DFT results

1. monoclinic La2S3 (P2_1/m): PET-OMat-S (machine-learned potential) cell volume per atom 27.2 Å³ per atom [expt.: La2S3 (Pnma): volume 25.78 Å³/atom (diffraction)]
2. hexagonal TiZrTe2 (P-6m2), m/n superlattice, m = 4, n = 4: DFT (r2SCAN) cell volume per atom 22.8 Å³ per atom
3. triclinic GaAl2InAsPSb2 (P1), m/n superlattice, m = 2, n = 2: PET-OMat-S (machine-learned potential) cell volume per atom 27.2 Å³ per atom
4. wurtzite GaN (P63mc): DFT-LDA cell volume per atom 11.5 Å³ per atom [expt.: volume 11.52 Å³/atom (diffraction)]
5. LaRh2Si2N (I4/mmm): SevenNet-l3i5 (machine-learned potential) cell volume per atom 16.2 Å³ per atom
6. rock-salt SnTe: DFT (PBEsol) cell volume per atom 31.1 Å³ per atom [expt.: volume 31.11 Å³/atom (diffraction)]
7. Ni2BiSb (Amm2): PET-OMat-S (machine-learned potential) cell volume per atom 18.0 Å³ per atom
8. monoclinic HfTi2CrC2N2 (Cm), m/n superlattice, m = 2, n = 2: DFT (PBEsol) cell volume per atom 9.9 Å³ per atom
9. α′-InAg3 (Pm-3m): SG4 cell volume per atom 17.7 Å³ per atom [expt.: volume 17.79 Å³/atom (diffraction)]
10. tetragonal WMoB (P4/mbm), m/n superlattice, m = 1, n = 1: DFT (PBEsol) cell volume per atom 12.0 Å³ per atom
11. TiNiGeSi (Pm): DFT (PBEsol) cell volume per atom 13.9 Å³ per atom
12. orthorhombic Pd3Mg (Pmmn): DFT (r2SCAN) cell volume per atom 15.3 Å³ per atom
13. orthorhombic CoScB2 (Amm2): MACE-MPA-0 (machine-learned potential) cell volume per atom 11.6 Å³ per atom
14. trigonal NbTaS4 (P3m1), m/n superlattice, m = 2, n = 2: r2SCAN+D3(BJ) cell volume per atom 19.1 Å³ per atom
15. orthorhombic Fe3W (Cmcm): PET-OMat-S (machine-learned potential) cell volume per atom 12.5 Å³ per atom
16. cubic AlCoRuNb (F-43m): DFT (r2SCAN) cell volume per atom 14.0 Å³ per atom
17. A15 SnV3: PET-MAD-S 1.6 (machine-learned potential) cell volume per atom 15.0 Å³ per atom [expt.: volume 14.99 Å³/atom (diffraction)]
18. Rh4Cu (I4/mmm): DFT (r2SCAN) cell volume per atom 13.4 Å³ per atom
19. Cr4Ga (I4/m): DFT-LDA cell volume per atom 11.3 Å³ per atom
20. YCo3Ni2 (P6/mmm): DFT (PBEsol) cell volume per atom 13.1 Å³ per atom
21. tetragonal EuHCl (P4/nmm): SevenNet-0 (machine-learned potential) cell volume per atom 18.9 Å³ per atom
22. tetragonal Lu2La2SiGeO (I4mm), m/n superlattice, m = 1, n = 1: SevenNet-l3i5 (machine-learned potential) cell volume per atom 23.2 Å³ per atom
23. trigonal SiGeS4 (P-3m1), m/n superlattice, m = 2, n = 2: DFT-LDA cell volume per atom 18.0 Å³ per atom
24. tetragonal GaRhCoMo (P4/mmm), m/n superlattice, m = 2, n = 2: DFT (PBEsol) cell volume per atom 13.1 Å³ per atom